Simulation summary

[DFT (r2SCAN)] VPt2Si3 (space group Pmc2_1), biaxially strained by +2.4% in the (001) plane: DOS within ~0.4 eV of E_F = 0.364 states/eV per atom, energy relative to the unstrained structure = 17.77 meV per atom, half-trace of the in-plane stress tensor (compression negative) = 8.003 GPa
[DFT (r2SCAN)] CaPb2 (space group P6_3/mmc): cell volume per atom = 32.2 Å^3/atom
[DFT-PBEsol] Mg2RuRhNi4C2 (space group I4/mmm): density ρ = 7.420 g/cm3, average nearest-neighbor distance = 2.074 angstrom, a-axis length = 5.373 angstrom, length of lattice vector c = 7.928 angstrom, average nearest-neighbor distance at the 2-coordinate Ru site = 1.969 angstrom
[PET-OMat-S (machine-learned potential)] In2AlP2Sb (space group I4mm): elastic modulus C44 = 20.95 GPa
[HSE06@PBE] BaCaZr2O6 (space group P4/mmm), constrained to the BaSrZr2O6 lattice: calculated electronic band gap = 5.10 eV
[HSE06@PBE] Cd3SeTe2 (space group P3m1), at 3 GPa: calculated direct band gap = 1.160 eV
[hybrid DFT (HSE06)] chromium tribromide, isolated sheet, +1% in-plane biaxial strain: calculated electronic band gap = 2.90 eV
[DFT (r2SCAN)] NaCl-type strontium telluride: calculated electronic band gap = 2.15 eV [measured: smallest direct gap = 3.6 eV (optical spectroscopy)]
[TASK] Ba2TiSnO6 (space group Pmm2), uniaxially strained by +1.6% along [001] (remark: doubtful): m_e* = 0.71 m0
[DFT-PBE] gallium phosphide, isolated sheet, constrained to the InP lattice: total DOS at the Fermi energy = 0.389 states/eV per atom
[DFT-PBEsol] ScAl3N4 (space group P3m1), at 8 GPa: a-axis length = 3.159 angstrom, length of lattice vector c = 10.09 angstrom, density ρ = 3.463 g/cm3, average nearest-neighbor distance = 1.892 angstrom, minimum first-shell distance around Al = 1.864 angstrom, first-shell Al bond distance (max.) = 1.903 angstrom
[DFT (LDA)] CuIr (space group P4/mmm): DOS within ~0.2 eV of E_F = 1.486 states/eV per atom, average Fermi velocity = 3.452 10⁵ m/s